Calculated properties

Within DFT (r2SCAN), CdSTe<sub>5</sub>Zn<sub>5</sub> (P3m1, trigonal) is found to have a reciprocal of the direction-averaged inverse hole effective mass of 0.353 mₑ, a shear modulus (VRH average) of 21.80 GPa, a VRH Young's modulus of 57.08 GPa, an elastic modulus C<sub>11</sub> of 78.21 GPa and an elastic modulus C<sub>12</sub> of 36.91 GPa.
Within DFT-PBEsol, GeN<sub>8</sub>PbSi<sub>4</sub> (F-43m, cubic) is found to have a reciprocal of the direction-averaged inverse hole effective mass of 0.822 mₑ, a shear modulus (VRH average) of 159.3 GPa, a VRH Young's modulus of 393.5 GPa, an elastic modulus C<sub>11</sub> of 371.9 GPa and an elastic modulus C<sub>12</sub> of 184.9 GPa.
Within PBE+D3, LiPSe<sub>2</sub> (Cc, monoclinic) (on the lattice of LiAsSe2) (remark: doubtful) is found to have a reciprocal of the direction-averaged inverse hole effective mass of 0.633 mₑ.
zinc-blende aluminium arsenide (F-43m, cubic) (+1% biaxial strain in the (001) plane) was studied in DFT-PBE, where its reciprocal of the direction-averaged inverse hole effective mass equals 0.216 mₑ, its strain energy per atom equals 1.499 meV atom⁻¹ and its ⟨σ<sub>∥</sub>⟩ (tension positive) equals 1.033 GPa.
Within LAK, Cd4Zn2SSe5 (P3m1) (-1% biaxial strain in the (0001) plane) is found to have a reciprocal of the direction-averaged inverse hole effective mass of 0.431 mₑ.
Ga3AlAs4 (Pmm2) (-1% biaxial strain in the (100) plane) was studied in DFT-PBEsol, where its reciprocal of the direction-averaged inverse hole effective mass equals 0.122 mₑ, its strain energy per atom equals 2.298 meV atom⁻¹ and its ⟨σ<sub>∥</sub>⟩ (tension positive) equals -1.534 GPa.
Experiment gives unstrained YCrO3 (orthorhombic perovskite, Pnma) an ordered moment of 2.45 μB (for Cr, 12 K, neutron powder diffraction). Within DFT-PBE, orthorhombic yttrium orthochromite (-1% biaxial strain in the (100) plane) (remark: not the ground state) is found to have a reciprocal of the direction-averaged inverse hole effective mass of 2.402 mₑ, a largest single-site spin moment (m<sub>max</sub>) of 2.752 μB, a strain energy per atom of 2.234 meV atom⁻¹ and a ⟨σ<sub>∥</sub>⟩ (tension positive) of -3.011 GPa.
Al2O3 (Pna21) (-1.2% biaxial strain in the (010) plane) was studied in DFT (r2SCAN) (remark: doubtful), where its reciprocal of the direction-averaged inverse hole effective mass equals 2.656 mₑ.
Within DFT-PBEsol, GeO<sub>6</sub>Si<sub>2</sub> (C222, orthorhombic) (-1.6% biaxial strain in the (001) plane) (remark: doubtful) is found to have a reciprocal of the direction-averaged inverse hole effective mass of 2.485 mₑ.
Ti2CaBaO6 (Cmcm) was studied in DFT-PBE (remark: doubtful), where its reciprocal of the direction-averaged inverse hole effective mass equals 2.090 mₑ.
Within DFT-PBE, lutetium orthoniobate (Cmmm, orthorhombic) is found to have a reciprocal of the direction-averaged inverse hole effective mass of 3.462 mₑ, a shear modulus (VRH average) of 83.51 GPa, a VRH Young's modulus of 216.3 GPa, a ν<sub>H</sub> of 0.295 and a polycrystalline P-wave velocity of 6.405 km/s.
Within DFT-PBE, As<sub>2</sub>BaO<sub>8</sub>Pb<sub>2</sub> (P1, triclinic) (+2% biaxial strain in the (010) plane) is found to have a reciprocal of the direction-averaged inverse hole effective mass of 1.762 mₑ, a strain energy per atom of 3.156 meV atom⁻¹ and a ⟨σ<sub>∥</sub>⟩ (tension positive) of 1.459 GPa.
Within DFT (LDA), MoSSe (P3m1, trigonal) (+0.75% biaxial strain in the (0001) plane) is found to have a reciprocal of the direction-averaged inverse hole effective mass of 0.749 mₑ.
Within DFT (r2SCAN), ordered Sn<sub>0.5</sub>Si<sub>0.5</sub>S<sub>2</sub> (C2, monoclinic) (remark: doubtful) is found to have a reciprocal of the direction-averaged inverse hole effective mass of 1.475 mₑ.
Within DFT (r2SCAN), NaGaTe2 (I-42d) (fixed AgGaTe2 cell) is found to have a reciprocal of the direction-averaged inverse hole effective mass of 0.488 mₑ.
YInN2 (P-3m1) (at 6 GPa) was studied in DFT-PBEsol, where its reciprocal of the direction-averaged inverse hole effective mass equals 0.422 mₑ.